Within HSE06+D3(BJ), Hf3Sn2Se7Te3 (P3m1) is found to have an average DOS within approximately ±0.4 eV of the Fermi level of 0.097 states/eV per atom.
Within PBEsol, trizirconium tetranitride (Fd-3m, No. 227) is found to have a structural energy difference relative to the I-43d form of 67.26 meV/atom.
Within PET-OMat-S (machine-learned potential), NbCo4Ru5 (P4/mmm, No. 123) is found to have a lowest q = 0 optical phonon frequency ν_opt (minus sign if imaginary) of 57.16 cm⁻¹.
C14 YOs2 (P63/mmc) (+2.4% biaxial strain in the (0001) plane) was studied in PBEsol (remark: doubtful), where its strain energy per atom equals 14.71 meV/atom.
Fe2Co9Pd (P3m1) was studied in r²SCAN, where its average DOS within approximately ±0.4 eV of the Fermi level equals 0.788 states/eV per atom, its spin polarization near EF equals -66.79 % and its max. atomic spin moment ms equals 2.852 μ_B.
Hg3SnSe3Te (Amm2, No. 38) was studied in LDA (remark: doubtful: it includes the strain energy of another functional's geometry), where its enthalpy of formation equals -0.19 eV/atom.
MoMnFeZn (F-43m, No. 216) (-4.5% biaxial strain in the (001) plane) was studied in PBEsol+DMFT, where its largest lasting magnetic moment of any d shell in the paramagnetic regime equals 1.317 μ_B, its max. d-shell μ_inst equals 2.334 μ_B and its m*/m_band equals 2.196.
Ti2Au2AlGa (P-4m2) was studied in PBEsol (remark: doubtful), where its me* equals 0.65 m₀.
plumbous bromide (R-3m, No. 166) was studied in MS1, where its calculated direct gap Eg,dir equals 2.901 eV. Measurements on PbBr2 (Pnma) find an optical gap of 3.97 eV (8 K, polarized reflectance).
Al5N3As2 (R3m) was studied in PBEsol, where its average DOS within approximately ±0.2 eV of the Fermi level equals 0.260 states/eV per atom.
CsCl-type cadmium monoxide was studied in r²SCAN, where its a equals 2.900 Å, its density equals 8.746 g/cm3 and its avg. NN distance rNN equals 2.511 Å. Experimentally, CdO (Fm-3m) has a density of 8.15 g/cm³ (293 K, crystalline).
Within PET-OMat-S (machine-learned potential), Pd2NiSi2 (P3m1, No. 156) is found to have a V/N of 15.6 A^3/atom.
Within MACE-MPA-0 (machine-learned potential), Bi2InO4F (C2/m) (+0.8% biaxial strain in the (001) plane) is found to have a strain energy per atom of 0.931 meV/atom and an average in-plane stress (tensile positive) of 1.259 GPa.
Cs4K2SbP (P-6m2, No. 187) (+2% uniaxial strain along [0001], other dimensions held) was studied in SCAN0, where its calculated direct gap Eg,dir equals 1.528 eV.
Within HSE06, CoPd2PtSe6 (R-3, No. 148) is found to have a calculated band gap of 0.00 eV.
Within PBEsol, Pb3Sn2O7 (R-3c, No. 167) is found to have a lowest q = 0 optical phonon frequency ν_opt (minus sign if imaginary) of -36.12 cm⁻¹.
Ag2SnBiTe4 (Imma) (Imma order with 62% unlike pairs) was studied in WC (remark: doubtful: it includes the strain energy of another functional's geometry), where its ΔE relative to the P2/m configuration equals 59.63 meV/atom.
C6H3F5O3Se (P-1, No. 2) (at 0.5 GPa) was studied in MACE-MPA-0+D3(BJ) (machine-learned potential), where its lowest q = 0 optical phonon frequency ν_opt (minus sign if imaginary) equals 17.18 cm⁻¹.
GeSi3C3 (R3m) was studied in GFN1-xTB (tight binding), where its average DOS within approximately ±0.4 eV of the Fermi level equals 0.207 states/eV per atom.
MgZnMo2O8 (P2, No. 3) (+2.25% shear strain between [010] and [001]) was studied in r²SCAN (remark: doubtful), where its hole effective mass mh* harmonically averaged over directions equals 2.396 m₀.
potassium tetratitanate (C2/m, No. 12) (-2.4% uniaxial strain along [010]) was studied in r²SCAN, where its strain energy per atom equals 4.432 meV/atom and its applied uniaxial stress (σ > 0 for tension) equals -4.430 GPa.
YCrO3 (Pnma) (+1.6% uniaxial strain along [100]) was studied in r2SCAN+rVV10 (remark: not the ground state), where its net spin moment equals 0.60 μB/atom.
Within PBEsol, HoSeH (P-6m2, No. 187) (remark: not the ground state) is found to have an average DOS within approximately ±0.2 eV of the Fermi level of 2.305 states/eV per atom, an average Fermi velocity of 0.390 10⁵ m/s, a spin polarization near EF of -96.32 % and a max. atomic spin moment ms of 3.766 μ_B.
Cu2CrSiSe4 (Pmn2_1, No. 31) (+3.6% biaxial strain in the (100) plane, other dimensions held) was studied in HSE06, where its net spin moment equals 0.50 μB/atom.